Compound	Space group	Case	Theory	Remark	Result	observed
HfTiSi4	F222	neutral Hf vacancy, 36-atom cell, from the pure elements	GGA-PBEsol	-	formation enthalpy 3.91 eV	-
Sc₂ZnGa	Fm3̄m	(1 1 0) surface plane, thickness t = 7.0 Å	HSE	-	density of electronic states g(E) within roughly 0.2 eV on either side of the Fermi level 0.558 states/eV per atom	-
Rb₅Hg₁₉	I4/m	neutral vacant rubidium site (17-fold site), supercell of 24 atoms	r²SCAN	-	density of electronic states g(E) within roughly 0.4 eV on either side of the Fermi level 0.319 states/eV per atom	-
VGaO₃	P6₃/mmc	gallium-site titanium, 1 out of 8	GGA-PBEsol	-	density of electronic states g(E) within roughly 0.4 eV on either side of the Fermi level 0.608 states/eV per atom; spin polarization around the Fermi energy 99.09 %; net magnetic moment of the simulation cell (spin only) 17 Bohr magnetons; maximum local spin moment 1.774 Bohr magnetons	-
IrCu₂Al₃	P4/mmm	-	r²SCAN-L	-	density of electronic states g(E) within roughly 0.4 eV on either side of the Fermi level 0.317 states/eV per atom	-
Ti₃Bi	I4/mcm	(1 0 0) surface plane, thickness t = 10.7 Å	HSE	-	E_vac − EF 3.86 eV	-
V₆SiC₃	P2₁/m	neutral vacant vanadium site (site 3 of 6), 40-site supercell, all Δμ = 0 relative to the elemental phases	HSE	doubtful: it includes the strain energy of another functional's geometry	formation enthalpy 2.66 eV	-
Hf2CrRh	P4/mmm	neutral Hf vacancy, 32-atom cell, from the pure elements	GGA-PBEsol	-	formation enthalpy 3.99 eV	-
beta-KBH₄	-	(1 0 0) surface plane, thickness t = 9.3 Å	PBEsol+D3(BJ)	doubtful: it includes the strain energy of another functional's geometry	E_surf 0.36 J/m2	-
Ga₄PBi₃	P4̄3m	-	GGA-PBEsol	-	ΔHf 0.01 eV/atom	-
YPd₅Sn	P4/mmm	neutral palladium-on-tin antisite, 28-site supercell, all Δμ = 0 relative to the elemental phases	PET-OMat-S (machine-learned potential)	-	formation enthalpy 2.49 eV	-
Sc4GaN5	Immm	(010) surface, 6.7 Å film	GGA-PBEsol	-	calculated band-gap energy 0.50 eV	-
Sr-åkermanite (Sr₂MgSi₂O₇)	-	-	r²SCAN	-	mean atomic volume 13.8 Å^3/atom	volume 13.81 Å³/atom (293 K, diffraction)
VIrAl₂	Fm3̄m	iridium-site palladium, 1 out of 8	PBEsol+DMFT	-	highest long-lived on-site d-electron moment in the paramagnetic (PM) phase 2.703 Bohr magnetons; largest unscreened (instantaneous) d-shell local moment 3.032 Bohr magnetons	-
AgCd	Pm3̄m	(1 1 0) surface plane, thickness t = 14.1 Å	r²SCAN+rVV10	-	calculated band-gap energy 0.00 eV	bulk AgCd (Pm-3m): band gap 0 eV (metallic, no gap)
TiCoPtAl	I-4m2	Nb substituting for Ti, 1 in 8	LDA	-	density of electronic states g(E) within roughly 0.4 eV on either side of the Fermi level 0.713 states/eV per atom	-